Simulation summary

Crystal  Symmetry  System  Method  Theoretical energy band gap [eV]  experimental value
rhombohedral Zr3La4O12  R-3, No. 148  lattice parameters set to La4Ti3O12 values  HSE06  5.51  -
tetragonal hydrogen  I4/mmm, No. 139  -  GW (G0W0 from LDA)  14.29  H2 (solid, P63/mmc): band gap 15.0 eV (solid molecular hydrogen)
tetragonal zirconium germanate  P-4m2, No. 115  lattice parameters set to ZrTiO4 values  r2SCANh  1.89  -
La3Si2  P4/mbm  at 4 GPa  RPBE  0.00  -
ZnSnO3  R32  -2.4% biaxial strain in the (0001) plane  HSE06@PBE  2.87  unstrained ZnSnO3 (R-3): band gap 3.7 eV (powder, optical absorption)
monoclinic GeSi11  Cm, No. 8  (001) plane strained biaxially by +3.6%  GW (G0W0 from PBEsol)  0.55  -
monoclinic SnSi2O6  C2, No. 5  under uniaxial strain of +2% in the [100] direction  HSE06@PBE  5.34  -
monoclinic AlNO4  P21, No. 4  -  HSE06@PBE  7.62  -
tetragonal TaHfSi2  P4/mmm, No. 123  -  r2SCAN+rVV10  0.00  -
tetragonal Hf2SrBaO6  P4/mmm, No. 123  -  HSE06@PBE  5.41  -
monoclinic WTa6B7  C2/m, No. 12  lattice parameters set to Ta6WC7 values  SCAN  0.00  -
normal spinel magnesium gallate  -  -  GGA-PBE  2.90  -
hexagonal rubidium cadmium chloride  P63mc, No. 186  -  rSCAN  4.01  -
SnPtS2Se2  P3m1  -  LDA  0.00  -
orthorhombic InCsCl2  Cmcm, No. 63  +4.5% shear deformation between [100] and [001]  HSE06@PBE  2.64  -
orthorhombic In4Pd  Ccce, No. 68  -  LDA  0.00  -
trigonal BAlAsSb  P3m1, No. 156  -  GGA-PBE  0.59  -
triclinic Pb3Si5  P1, No. 1  lattice parameters set to Sn3Si5 values  GGA-PBEsol  0.00  -
cubic BiCd2  Fd-3m, No. 227  -  GGA-PBE  0.00  -
B1 calcium telluride  -  -  GGA-PBEsol  1.36  optical gap 4.1 eV
monoclinic Cd3SeTe2  C2, No. 5  (001) plane strained biaxially by -1.5%  r2SCAN+D4  0.49  -
Cu2ScGaO4  P-3m1  -  LDA  1.18  -
TiTaNbCo9  Amm2  +1% uniaxial strain along [100]  GGA-PBE  0.00  -
monoclinic Ni8Ge3Si5  Pm, No. 6  (001) plane strained biaxially by -2.25%  LDA  0.00  -